First-principles data

ordered In0.5Ga0.5ScO3 in Cm / revPBE / volume 13.5 Å³ per atom
MgZn2CdO4 in Pm / PBEsol+D3 (remark: doubtful: it includes the strain energy of another functional's geometry) / energy of mixing from MgZn3O4 and MgCd3O4 in the Amm2 structure 21.21 meV/atom
ordered Sn0.25Ge0.125Si0.625 in R3m, boron at the silicon position (site 5 of 5), 1 out of 20 / PET-OMat-S (machine-learned potential) / substitution energy 1.04 eV
antifluorite Li2Se in Fm-3m, neutral Se vacancy, 48-atom cell, Se-rich / DFT-PBE / formation energy 4.51 eV
rhombohedral Sb2Se3, two-dimensional structure, 2 ML / rev-vdW-DF2 / ionization energy 5.37 eV; vs measured: Sb2Se3 (orthorhombic, Pbnm setting, Pnma): ionisation energy 5.13 eV ((100) face, XPS valence band edge and secondary electron cut-off)
KCdSb in P4/nmm, (100) face, film thickness 9.6 Å / DFT-PBEsol / mean distance to the nearest neighbour 3.064 Å / distance between the film's outermost nuclei 7.371 Å / shortest distance between two atoms 2.788 Å
TiAl2 in Cmcm, (001) face, film thickness 9.4 Å / DFT-PBE / density of states within about 0.2 eV of the Fermi level 0.795 states/eV per atom
In3GaTe2Se2 in Cm, sheet, 1 layer / DFT (LDA) / formation energy -0.33 eV per atom
ordered In0.25Al0.75N in Pm, neutral aluminum-on-indium antisite defect, 32-site supercell / DFT-PBE / mean outward shift of the defect site's first shell of neighbours -0.206 Å / largest shift of a host atom 0.215 Å
Cd2ZnTe3 in P3m1, lithium at the zinc position, 1 out of 4 / MACE-MPA-0 (machine-learned potential) / substitution energy -0.77 eV
rhombohedral BaTiO3 in R3m, rubidium at the barium position, (0001)-oriented, in-plane biaxial strain of -1%, 1 of 7 sites doped / optB88-vdW (remark: doubtful: it includes the strain energy of another functional's geometry) / substitution energy 4.66 eV
zinc-blende Si0.5Ge0.5, neutral hydrogen in an interstitial position, 54-site supercell / DFT-PBE / largest shift of a host atom 0.474 Å
ordered In0.25Ga0.75Te0.5Se0.5 in P3m1 / PBE+D3(BJ) / lattice constant a 4.006 Å / lattice constant c 16.21 Å
MoNiSi in F-43m, (110) face, film thickness 9.9 Å / DFT-PBE / mean distance to the nearest neighbour 2.378 Å / distance between the film's outermost nuclei 7.971 Å / shortest distance between two atoms 2.329 Å
C54 TiSi2 in Fddd, neutral titanium monovacancy, Si-rich environment, 36 atoms per supercell / DFT-PBEsol / formation energy 2.09 eV
ordered Ge0.5SiSn0.5C in Cm / DFT-r2SCAN / density of states within about 0.4 eV of the Fermi level 0.054 states/eV per atom
ilmenite CdSnO3 / DFT-PBEsol / lattice constant a 5.475 Å / lattice constant c 14.93 Å / density 7.173 g/cm³ / mean distance to the nearest neighbour 2.087 Å / mean distance from Cd to its 6 nearest neighbours 2.335 Å; vs measured: a = 5.454, c = 14.968 Å (ilmenite); CdSnO3 (perovskite type, Pnma): density 7.615 g/cm³ (X-ray cell volume)
HfSeS in Cm / MS2 (remark: doubtful: it includes the strain energy of another functional's geometry) / formation energy -1.50 eV per atom
ordered Al0.75Ga0.25As in Pm-3m / GFN1-xTB (tight binding) / shear modulus (Hill average) 30.37 GPa / Young's modulus (Hill average) 81.36 GPa / energy of mixing from AlAs and GaAs in the Fm-3m structure -9.183 meV/atom
BaSr3BiSb in Imm2 / DFT-PBEsol / density 5.305 g/cm³ / mean distance to the nearest neighbour 3.381 Å / lattice constant a 4.991 Å / lattice constant b 5.079 Å / lattice constant c 18.05 Å / mean distance from Ba to its 5 nearest neighbours 3.541 Å
TiMoP2 in Imm2, (010) face, film thickness 5.0 Å / DFT-PBE / surface energy 2.43 J/m²
Cs3TeF in Pm-3m, neutral tellurium monovacancy, vs. pure elements, 35 atoms/cell / DFT-r2SCAN / formation energy 4.50 eV
AlH3 in Pnnm, (010) face, film thickness 11.0 Å / DFT-PBEsol / distance between the film's outermost nuclei 10.54 Å / shortest distance between two atoms 1.607 Å
IrAgTe4 in P21/c, (010) surface, 13.2 Å film / DFT (LDA) / work function 4.74 eV
γ-GaSe, two-dimensional structure, 2 ML / r²SCAN+rVV10 / electron affinity 3.81 eV; vs measured: GaSe (phase not stated): electron affinity 3.35 eV
theta-Al2Cu in I4/mcm, (100) face, film thickness 11.9 Å / DFT (LDA) / work function 4.56 eV
MnFeGe4 in I422, (100) face, film thickness 5.8 Å / DFT-PBEsol / density of states within about 0.2 eV of the Fermi level 0.636 states/eV per atom / spin polarisation near the Fermi level -33.74 % / largest spin moment on one atom 2.144 μB
HfTa2C3 in Immm / DFT-r2SCAN / density of states within about 0.4 eV of the Fermi level 0.257 states/eV per atom
Li2AgSb in Cmcm, (100) face, film thickness 4.0 Å / SCAN / ionization energy 3.06 eV
CuPt-ordered In0.5Al0.5P in R3m, mercury at the indium position, 1 out of 7 / DFT-PBEsol / lattice constant a 3.989 Å / lattice constant c 19.79 Å / mean distance from the doped site to its 4 nearest neighbours 2.506 Å / change in volume per atom -0.386 %
β-Si3N4, (0001) face, film thickness 7.3 Å / DFT-r2SCAN / ionization energy 6.01 eV
Na4CuPdF8 in P-1 / vdW-DF-C09 / largest spin moment on one atom 0.659 μB